DFT results

| Crystal | Space group | Case | Functional | Remark | Result | experimental value |
|---|---|---|---|---|---|---|
| Cs2KRbPt2C4 | Cm | -2% biaxial strain in the (010) plane | HSE06 | - | volume per atom 27.0 Å³ per atom | - |
| 2H-SnS2 | P-3m1 | +1.5% shear strain between [11-20] and [1-100] | rev-vdW-DF2 | - | total energy per atom referenced to zero strain 0.720 meV/atom; stress in shear 0.665 GPa | - |
| strontium calcium ruthenium germanide (SrCaRu2Ge2) | No. 99 | - | PBEsol+DMFT | - | calculated band gap Eg 0.00 eV | - |
| zinc aluminum boride (ZnAl2B6) | No. 191 | - | PBEsol | - | E_f 0.03 eV per atom | - |
| TiPtZn | P4mm | - | PET-OMat-S (machine-learned potential) | without LO-TO splitting | highest Γ-point phonon frequency 271 cm-1 | - |
| BaCaCd2Ag2 | P-3m1 | - | mBEEF | - | E_f -0.39 eV per atom | - |
| intermetallic TiTaNbIr | No. 216 | (001) in-plane biaxial strain of -1.5% | HSE06 | - | lowest optical-branch frequency at the BZ center (negative for an imaginary mode) 159.0 cm-1 | - |
| scandium indium gallium nitride (Sc2InGaN4) | No. 65 | (100) in-plane biaxial strain of +3.6% | r2SCAN | - | longest center-to-vertex distance in the Sc coordination polyhedron 2.357 angstrom; (100) out-of-plane strain -1.420 % | - |
| CCoN2 | No. 166 | - | PBEsol | - | mean density of states in a window of roughly ±0.4 eV centred on EF 0.494 states/eV per atom; highest Γ-point phonon frequency of the simulation cell 1907 cm-1 | - |
| francium iridium fluoride (FrIrF6) | No. 148 | - | PBEsol | - | elastic modulus C13 3.52 GPa; elastic modulus C33 26.19 GPa; elastic modulus C44 2.26 GPa; maximum local spin moment 0.994 μ_B; Poisson's ratio (Voigt–Reuss–Hill average) 0.286; longitudinal sound speed in the polycrystalline material 1.613 km s⁻¹ | - |
| gallium aluminum nitride (Ga5AlN6) | No. 65 | (001) in-plane biaxial strain of +2% | GFN1-xTB (tight binding) | - | volume per atom 11.2 Å³ per atom | - |
| C2CoN2S2 | No. 12 | under 2 GPa pressure | r2SCAN+rVV10 | - | maximum local spin moment 2.458 μ_B | C2CoN2S2 (C2/m) at ambient pressure: ordered moment = 3.018 μB (for Co, 1.5 K, powder neutron diffraction) |
| B2 ScZn | No. 221 | - | AM05 | - | mean density of states in a window of roughly ±0.2 eV centred on EF 0.957 states/eV per atom; average band velocity magnitude at EF 3.376 10⁵ m/s | - |
| WAs2 | C2/m | +3% uniaxial strain along [010], other dimensions held | PBEsol | - | mean density of states in a window of roughly ±0.2 eV centred on EF 0.413 states/eV per atom; total energy per atom referenced to zero strain 10.96 meV/atom; uniaxial normal stress (compression negative) 6.640 GPa | - |
| AgS2Sb | No. 62 | - | DSH | - | calculated band gap Eg 2.13 eV | AgS2Sb (phase not stated): band gap = 1.73 eV |
| intermetallic BaSr3Ca4Sn4 | No. 6 | - | PET-MAD-S 1.6 (machine-learned potential) | - | volume per atom 35.8 Å³ per atom | - |
| iron silicide (FeSi2) | No. 225 | (111) in-plane biaxial strain of -0.5% | HSE06 | - | mean density of states in a window of roughly ±0.2 eV centred on EF 0.659 states/eV per atom; average band velocity magnitude at EF 5.465 10⁵ m/s; total energy per atom referenced to zero strain -0.362 meV/atom; mean in-plane stress (negative in compression) 0.584 GPa | - |
| intermetallic Hf3Zn2CdGa6 | No. 12 | - | N12 | - | mean density of states in a window of roughly ±0.4 eV centred on EF 0.295 states/eV per atom; energy of mixing ΔE_mix (reference states: HfZnGa2 and HfCdGa2, both in space group P4/mmm) 9.220 meV/atom | - |
| beryllium cadmium oxide (BeCdO2) | No. 122 | -2% uniaxial deformation along [100] | PBEsol | - | total energy per atom referenced to zero strain 1.720 meV/atom; uniaxial normal stress (compression negative) -2.552 GPa | - |
| radium lanthanum iron oxide (Ra2LaFeO6) | No. 225 | - | r2SCAN+rVV10 | not the ground state | E_f -2.68 eV per atom | - |
| molybdenum gold selenide (MoAuSe4) | No. 10 | - | PBEsol | - | transverse acoustic velocity vT in polycrystalline form 1.806 km s⁻¹; Debye temperature (elastic) 212.0 K | - |
| iron cobalt aluminum carbide (FeCo2AlC) | No. 123 | - | HSE06 | doubtful: the run may have ended in a false, metastable or unconverged electronic or spin state | net spin moment 0.96 Bohr magnetons per atom | - |
| AsGaS4 | No. 82 | in the InAsS4 lattice | DD-RSH-CAM | - | calculated band gap Eg 3.80 eV | - |
| CH4 | No. 15 | under 2 GPa pressure | HSE06+BSE | - | binding energy of the lowest Q = 0 exciton 1.390 eV; photon energy of the first optically allowed exciton resonance 8.155 eV; index of refraction at 589 nm (excitons included) 1.607 | - |